First-principles data

[PBEsol] C1 Ge1 Si4 Sn2 (Pm) (remark: without LO-TO splitting): highest zone-center phonon frequency = 628 cm-1
[PBE] 3C-silicon carbide: energy relative to the P63mc structure = 0.48 meV/atom
[LDA] rutile NiF2 (P42/mnm), +3% biaxial strain in the (001) plane, other dimensions held (remark: doubtful; without LO-TO splitting): highest zone-center phonon frequency = 396 cm-1
[rev-vdW-DF2] Li2MgIn (Fm-3m): volume = 18.7 Å³/atom
[PBE] ordered BeTe₀.₂₅Se₁.₇₅ (F4̄3m): formation energy = -0.29 eV/atom
[PBE+U] Mn1 O16 P4 V3 (Pm): volume = 12.4 Å³/atom
[MACE-MPA-0 (machine-learned potential)] Pb4 Sn3 Te7 (C2/m), +2% axial strain in the [100] direction: energy relative to the unstrained cell = 2.921 meV/atom, uniaxial stress, positive in tension = 1.348 GPa
[GFN1-xTB (tight binding)] C1 Si3 (P4̄m2) (remark: without LO-TO splitting): highest zone-center phonon frequency = 526 cm-1
[HSE06@PBE] Cl1 H1 Li2 (P4/mbm): calculated smallest direct gap = 4.079 eV
[LAK] Pb3 Si3 Sn2 (P3m1) (remark: doubtful): density of states within about 0.2 eV of the Fermi level = 0.249 states/eV per atom
[SevenNet-l3i5 (machine-learned potential)] O4 W1 Zr1 (Pc): volume = 12.0 Å³/atom
[PBEsol] Hf2 N3 Ti1 (P2/m): volume = 10.8 Å³/atom
[LDA] antimony telluride (Sb₂Te₃) (R3̄m): shear modulus (Hill average) = 27.92 GPa, Young's modulus (Hill average) = 69.92 GPa, elastic constant C11 = 89.47 GPa, elastic constant C12 = 24.20 GPa, elastic constant C13 = 34.32 GPa, elastic constant C33 = 61.76 GPa; vs observed: shear modulus = 18 GPa (polycrystal, 300 K, resonant ultrasound), Young's modulus = 45 GPa (polycrystal, 300 K, resonant ultrasound)
[PBE+D3(BJ)] ordered TiS₀.₅Se₁.₅ (P3m1): shear modulus (Hill average) = 17.95 GPa, Young's modulus (Hill average) = 47.56 GPa, elastic constant C11 = 128.1 GPa, elastic constant C12 = 43.26 GPa, elastic constant C13 = 19.47 GPa, elastic constant C33 = 46.25 GPa
[MACE-MPA-0 (machine-learned potential)] Al3 As1 P2 (P3m1): volume = 21.5 Å³/atom
[PET-OMAD-S (machine-learned potential)] N8 Sn3 Ti3 (P6̄) (remark: without LO-TO splitting): highest zone-center phonon frequency = 820 cm-1
[SevenNet-0 (machine-learned potential)] Hf2 N2 Zr1 (R3m): volume = 14.2 Å³/atom
[MACE-MPA-0 (machine-learned potential)] CuAgInSn (P3m1), +1% biaxial strain in the (10-10) plane: energy relative to the unstrained cell = 0.908 meV/atom, mean in-plane stress, positive in tension = 0.631 GPa
[PBE] Li2BiNbO6 (R-3), -0.5% biaxial strain in the (0001) plane: hole mass (harmonic mean over directions) = 2.198 m_e, energy relative to the unstrained cell = 0.466 meV/atom, mean in-plane stress, positive in tension = -1.001 GPa
[PBEsol] hafnium oxide (HfO₂) (Pca2₁), biaxially strained by -1.2% in the (001) plane: calculated smallest direct gap = 4.499 eV; vs observed: unstrained HfO2 (monoclinic, P21/c): smallest direct gap = 5.61 eV (powder, 300 K, diffuse reflectance)
[PBEsol] S2 Se2 Si1 Sn1, two-dimensional (2D) nanosheet, -1.2% in-plane biaxial strain (remark: doubtful): electron affinity = 5.46 eV
[PBEsol] strontium hydride fluoride (SrHF) (F4̄3m), (001) plane strained biaxially by +1.5%, remaining dimensions unchanged: static dielectric constant = 8.7
[PBE+U] F7 Li3 V1 (R3m): lattice constant a = 6.118 Å, lattice constant c = 13.63 Å
[PBE] cadmium telluride (CdTe) (remark: without LO-TO splitting): highest zone-center phonon frequency = 132 cm-1; vs observed: highest zone-centre phonon = 141 cm⁻¹ (Raman scattering)